Calculated properties

r2SCAN+rVV10 predicts that Nb2PtTe6 in C2/m has a ΔEf of -0.48 eV/atom. r2SCAN+U predicts that Dy2MnSbO7 in Imma, #74 has a ΔEf of -2.89 eV/atom. GGA-PBEsol predicts that a (10-11)-oriented surface of Nb4AlC3 in P6_3/mmc, #194 has an E_surf of 2.56 J m-2. r²SCAN predicts that α-Sr2VO4 in I4/mmm (bands: r2scan) has a W (frontier d-orbital bandwidth) of 2.47 eV, a largest transfer integral within the frontier d-band manifold of 0.285 eV and an energy spread of the frontier d-orbital levels of 0.09 eV. r2SCAN, without spin-orbit coupling, over all directions gives Sr3CdS4 in P-43m, #215 a CBM effective mass of 0.34 m_e. the study of doping limits (r2SCAN, against HSE06's band edges) gives double perovskite Ba2CaTeO6 an n-type pinning energy below the CBM of 1.40 eV and a p-type pinning energy relative to the VBM of 0.80 eV. r²SCAN predicts that the neutral V_Hg defect in MgHgTe2 in R3m, #160 has a ΔM_tot per vacancy of 0.00 μB. HSE predicts that SbSiTe3 in R-3, #148 has a calculated direct gap Eg^dir of 1.33 eV, a calculated energy gap including spin-orbit interaction of 0.96 eV, a mass density of 5.07 g/cm^3 and a decomposition energy (negative if stable) of -11 meV/atom. In the lab, it shows a band gap of 0.6 eV (powder, optical absorption edge). r²SCAN gives the Se_i defect in Mn2Fe7 in P-3m1, #164 a single-atom selenium binding energy in the host of -1.70 eV, a ΔV_rel(Se_i) of 21.0 Å³ and a change in total cell magnetisation on addition of one selenium atom of 1.47 μB. r2SCAN+rVV10 gives L-SbOF in Pnma, #62 a bulk modulus K of 34 GPa. r2SCAN+rVV10 gives Nb5Si2As in I4/mcm, #140 a bulk modulus K of 205 GPa. RPBE predicts that a (023)-oriented surface of Pd13S2 in P-1, #2 has a vacuum work function of 4.98 eV. r²SCAN predicts that GeSi31O64 in C2, #5 has a mass density of 2.38 g/cm^3, a decomposition energy (negative if stable) of 10 meV/atom and an atomization energy per atom of 6.42 eV/atom. r²SCAN gives PdAg3 in I4/mmm, #139 a calculated VBM–CBM gap of 0.00 eV. r²SCAN predicts that a (112)-oriented surface of Hf3Os in Immm, #71 has an E_surf of 2.06 J m-2. the study of adsorption in BEEF-vdW (on RPBE's structures) predicts that a (0001)-oriented surface of Hf2ZrN2 in R-3m, #166 (slab: large) has a Bayesian error estimate σ for the adsorption energy of oxygen (BEEF-vdW) of 0.39 eV. r2SCAN+rVV10 gives Pr3AsS5Cl2 in Cc a ΔEf of -2.03 eV/atom. r2SCAN+U predicts that TiSnO4 in Cmmm, #65 has a modulus of rigidity of 109 GPa and a Young modulus of 281 GPa. HSE predicts that Zn12ZrTi23O60 in Cm, #8 has a calculated energy gap including spin-orbit interaction of 4.54 eV. r2SCAN+rVV10 gives Pb2O3 in P21/c a volume per atom of 15.3 Å³/atom. Measurements on it find a volume of 15.28 Å³/atom (diffraction). r2SCAN+U gives tetragonal spinel CuCr2O4 a mass density of 5.39 g/cm^3 and a decomposition energy (negative if stable) of 5 meV/atom. In the lab, it shows a density of 5.4 g/cm³ (tetragonal spinel). r²SCAN gives Zr15SiO32 in P1, #1 a mass density of 5.65 g/cm^3, a decomposition energy (negative if stable) of 51 meV/atom and an atomization energy per atom of 7.42 eV/atom. r²SCAN predicts that Cr3N in C2221 has a bulk modulus K of 125 GPa. r2SCAN+rVV10 gives KGe3AsP2 in Pmc21 a calculated VBM–CBM gap of 1.20 eV.